Calculated properties

r2SCAN predicts that cubic LaTiO3 has a V/N of 12 Å3/atom. When it is measured, the volume is 12.05 Å³/atom (diffraction). rev-vdW-DF2 gives PbSnBr6 in P312 a Voigt–Reuss–Hill shear modulus of 2.57 GPa, a Young's modulus (Voigt–Reuss–Hill average) of 7.04 GPa, a stiffness matrix element C11 of 17.24 GPa, a stiffness matrix element C12 of 9.72 GPa and a stiffness matrix element C13 of 2.61 GPa. Tersoff (force field) gives ordered Si0.5Ge0.5 in Imm2 (uniaxial strain ε = +1.6% along [100]) a V/N of 21 Å3/atom. PBEsol gives ordered GaTe0.5Se0.5 in Fmmm a calculated band gap Eg of 0.0 eV. As measured, GaTe0.5Se0.5 (alloy, monoclinic, C2/m) has a band gap of 1.8 eV (nanostructure, photoluminescence). HSE06 gives Cs4HfGeCl12 in R-3m a calculated minimum direct band gap of 3.964 eV. PET-OMat-S (machine-learned potential) gives ordered In0.25Ga0.5Al0.25Sb in P1 (P1 configuration, 60% heteroatomic pairs) a formation energy from the elements of -0.1 eV atom⁻¹. PBE+U gives ScFe2O4 in I41/a a magnetization M of 0.0 μB/atom. PET-MAD-S 1.6 (machine-learned potential) predicts that ScPb2BiS6 in Fm-3m has a formation energy from the elements of -0.5 eV atom⁻¹. SevenNet-0+D3(BJ) (machine-learned potential) predicts that GaScO3 in C2/m has a bulk modulus of 142 GPa. GFN1-xTB (tight binding) predicts that ordered W0.5Mo0.5S0.75Se1.25 in P3m1 (at 8 GPa) has a V/N of 17 Å3/atom. PBE predicts that KNO3 in R3m (remark: doubtful) has a c lattice constant of 9.427 Å. In experiments on it, a = 5.487, c = 9.156 Å (diffraction). PBEsol predicts that Co3Ag3Sn2 in Pmm2 has a magnetization M of 0.5 μB/atom.